Cs2AuBiI6 in P4/mmm
functional: MACE-MPA-0 (machine-learned potential)
elastic constant C44: 5.24 GPa
Poisson's ratio (Hill average): 0.297
longitudinal speed of sound in a polycrystal: 2.200 km/s
transverse speed of sound in a polycrystal: 1.183 km/s
elastic Debye temperature: 108.7 K

lithium bromide (LiBr) in No. 194
functional: PBE+D2
volume: 20 Å³/atom
experiment: LiBr (Fm-3m): volume 20.81 Å³/atom (diffraction)

NiBaS2 in No. 129, +1% uniaxial strain parallel to [001]
functional: DFT (PBE)
volume: 22 Å³/atom
experiment: unstrained NiBaS2 (P4/nmm): volume 21.82 Å³/atom (diffraction)

Li4AsH in No. 88, -2.25% uniaxial strain parallel to [001]
functional: AM05
mean electron mass: 0.31 m_e

VWSeTe3 in No. 156
functional: rev-vdW-DF2
volume: 24 Å³/atom

MoZrN2 in No. 166
functional: PET-OMAD-S (machine-learned potential)
volume: 11 Å³/atom

La4HfTi3O14 in R-3m, -3.6% biaxial strain in the (0001) plane
functional: r²SCAN0
calculated band gap: 5.6 eV

MoWS2Se2 in No. 187, (0001)-plane biaxial strain: -1.5%
functional: GFN1-xTB (tight binding)
energy relative to the unstrained cell: 5.135 meV/atom
mean in-plane stress, positive in tension: -3.094 GPa

hafnium disulphide (HfS2) in No. 205
functional: vdW-DF2
energy relative to the octahedral (1T) structure: 254.5 meV/atom

SnTiPb2O6 in No. 123
functional: DFT (PBE)
energy of formation: -1.8 eV/atom

Mo3WS6Se2 in No. 6
functional: GFN1-xTB (tight binding)
remark: doubtful: it relaxed to a cell whose proportions differ from the given one's by over 8%
volume: 18 Å³/atom

ZnLi2 in No. 191
functional: DFT (PBEsol)
volume: 15 Å³/atom